When BeMnAlBO6 (P21/c) is calculated with hybrid DFT (HSE06), the volume is 7.8 Å³ per atom.
We ran r2SCAN+U on MgNi2O4 (#74) and found that its shear modulus is 93 GPa and its Young's modulus is 232 GPa.
We ran r2SCAN+rVV10 on Rh2SbTe6 (R-3) and found that its formation energy is -0.35 eV per atom.
When Ag(HF)(NO3) (#19) is calculated with DFT (r2SCAN), the volume is 11.4 Å³ per atom.
When ScAg3GaBi3 (#123) (NM calculation) is calculated with r2SCAN+rVV10, the density is 9.44 g/cm³, the cohesive energy is 3.21 eV/atom and the states at Fermi level is 0.368 per eV per atom.
We ran r2SCAN+U on Cu2FeRh3O7 (#160) and found that its formation energy is -1.03 eV per atom.
When TiTe (P63/mmc) is calculated with r2SCAN+rVV10, the largest atomic moment is 1.27 μB, the magnetisation is 0.00 T, the size of the spin polarisation at Fermi level is 0.00 % and the lead of parallel spins over the best other order is -91 meV per magnetic atom.
When Pt2Au2ZrO5 (#31) is calculated with DFT (r2SCAN), the density is 11.96 g/cm³, the energy above competing phases is 146 meV/atom, the cohesive energy is 5.08 eV/atom and the states at Fermi level is 0.19 per eV per atom.
We ran DFT (r2SCAN) on MgCoS2 (#160) and found that its net magnetic moment is 0.00 μB per atom.
When CrAgGe2 (#1) is calculated with DFT (r2SCAN) (remark: the magnetic order is undecided), the net magnetic moment is 0.21 μB per atom.
We ran r2SCAN+rVV10 on WSe5 (#1) and found that its net magnetic moment is 0.00 μB per atom.
We ran r2SCAN+U on TiIrF5 (#123) and found that its density is 4.94 g/cm³, its energy above competing phases is 204 meV/atom and its states at Fermi level is 0.29 per eV per atom.
When SrLaFeTiSiN3 (#129) is calculated with DFT (PBEsol), the volume is 14.5 Å³ per atom.
We ran hybrid DFT (HSE06) on olivine dimagnesium silicate and found that its calculated least direct gap is 6.70 eV. In experiments on it, the band gap is 8.7 eV (forsterite, 300 K, normal-incidence specular reflectance).
We ran DFT (r2SCAN) on the (11-23) surface of manganese monogermanide (MnGe) (#194) and found that its surface energy is 1.26 J/m².
When Y2Fe (#62) is calculated with DFT (r2SCAN), the net magnetic moment is 0.00 μB per atom.
We ran r2SCAN+rVV10 on La2PdS5 (Pnma) and found that its volume is 22.4 Å³ per atom.
We ran r2SCAN+U on PbNi2SnO6 (#146) and found that its density is 7.81 g/cm³ and its energy above competing phases is 17 meV/atom.
We ran DFT (r2SCAN) on disilver selenide (Ag2Se) (#12) and found that its formation energy is -0.11 eV per atom. As measured, Ag2Se (P212121) has a formation enthalpy of -43 kJ/mol, or -0.15 eV/atom (298 K, thermochemical tables).
We ran r2SCAN+U+rVV10 on CoHfSnO6 (P6322) and found that its formation energy is -2.08 eV per atom.
We ran r2SCAN+rVV10 on In3AlBi4 (#121) and found that its volume is 36.2 Å³ per atom.
We ran r2SCAN+rVV10 on CaMgO2 (R-3m) and found that its volume is 11.4 Å³ per atom.
We ran PBEsol+DMFT at 600 K with a fixed double counting, paramagnetic on Hf2Ni9Ge (#123) (double counting: fixed, bands: pbesol, kelvin: 600) and found that its paramagnet's gap by DMFT is 0.0 eV, its mass enhancement by DMFT is 1.27, its electronic heat capacity coefficient γ by DMFT, per formula unit is 5.3 mJ/(mol K²), its paramagnet's largest lasting local moment along one axis by DMFT is 0.04 μB and its largest instantaneous local moment along one axis by DMFT is 1.01 μB.
We ran r2SCAN+U on YNiCoO4 (#11) and found that its formation energy is -2.09 eV per atom.
We ran DFT (r2SCAN) on AlB2P3 (#44) and found that its density is 2.73 g/cm³, its energy above competing phases is 196 meV/atom and its cohesive energy is 4.73 eV/atom.
We ran hybrid DFT (HSE06) on MgNi3CoMnO7 (C2/m) and found that its calculated least direct gap is 2.90 eV, its density is 5.66 g/cm³ and its energy above competing phases is 65 meV/atom.
We ran DFT (r2SCAN) on Y2SiI2 (#164) and found that its volume is 33.8 Å³ per atom.
We ran DFT (r2SCAN) on Li2ZnS2 (#156) (NM calculation) and found that its formation energy is -1.26 eV per atom.
When V3O4F (#9) is calculated with r2SCAN+U, the density is 4.58 g/cm³.
When Sr3ZrSe5 (Fmmm) is calculated with DFT (r2SCAN), the volume is 31.8 Å³ per atom.
We ran r2SCANh on LiAgTi2N2S2 (#25) and found that its calculated band gap is 0.67 eV.
When BaY2Te4 (#8) is calculated with r2SCAN+rVV10, the volume is 38.9 Å³ per atom. As measured, BaY2Te4 (Pnma) has a volume of 34.95 Å³/atom (diffraction).